Computed values

- orthorhombic SrSc2TiO6 (Imm2): DFT-PBEsol (remark: without LO-TO splitting) highest phonon wavenumber at q = 0 (without LO–TO splitting) 719 1/cm
- ordered ZrSe1.5S1.5, two-dimensional crystal, under an in-plane biaxial strain of +1%: PET-MAD-S 1.6 (machine-learned potential) energy relative to the unstrained structure 1.611 meV atom⁻¹, mean normal membrane stress (tension positive) 1.013 N/m
- rhombohedral NaSbTe2 (R-3m): DFT-PBE θ_D from the mean sound velocity 187.2 K
- β-cobalt metal: DFT-PBEsol (remark: doubtful) ρ_calc 9.426 g/cc [experiment: density 8.8 g/cm³ (fcc, 298 K)]
- orthorhombic ordered GeS0.5Se0.5 (Pmn2_1), under 3 GPa: PBE0@PBE calculated VBM–CBM gap 1.9 eV [experiment: GeS0.5Se0.5 (alloy, Pnma) at ambient pressure: band gap 1.38 eV (polarised absorption and photoreflectance)]
- rhombohedral ordered Cs0.5Na0.5F (R-3m), +1.5% equibiaxial strain in (0001), other strain components zero: HSE06@PBE calculated smallest direct gap 7.404 eV
- zinc blende aluminium arsenide (F-43m): GFN1-xTB (tight binding) average volume per atom 22 A^3/atom [experiment: volume 22.67 Å³/atom (diffraction)]
- tetragonal rutile vanadium(IV) oxide, -1.2% equibiaxial strain in (001): revTPSS net magnetic moment μ 0.3 μB per atom